RbCuC2 (P42/mmc) by PBEsol → atomic volume 24.5 Å^3/atom [experiment: volume 25.13 Å³/atom (diffraction)]
tetragonal xenon dichloride (I4/mmm, No. 139) by HSE06+D3 (remark: doubtful: two programs disagree under rVV10) → mean first-shell distance at the Cl site 1.971 Å
rhombohedral Ag3GeF7 (R3m, No. 160), +1.5% uniaxial strain along [11-20] by PBEsol → theoretical minimum direct energy gap 0.679 eV
Mg4RhPd2Ag (R-3m) by vdW-DF-C09 → average DOS within approximately ±0.2 eV of the Fermi level 0.407 states/eV per atom
orthorhombic ordered Ta0.125Nb0.875 (Immm, No. 71) by PET-MAD-S 1.6 (machine-learned potential) → modulus of rigidity (Hill average) 13.80 GPa, polycrystalline Young's modulus (Hill) 39.73 GPa, ν (Hill average) 0.439, speed of sound (longitudinal, polycrystalline) 3.674 km s⁻¹, transverse acoustic velocity vT in polycrystalline form 1.208 km s⁻¹, Debye temperature ΘD from the average sound velocity 155.4 K
Sb2OS2 (C2/m) by OFR2 → directionally averaged hole effective mass (harmonic mean) 1.574 mₑ
monoclinic Mg2SnZnO4 (P2/m, No. 10) by TM (remark: doubtful) → electron band mass 0.65 mₑ
Ca2PbO3 (P-3m1) by LDA → bulk modulus 123 GPa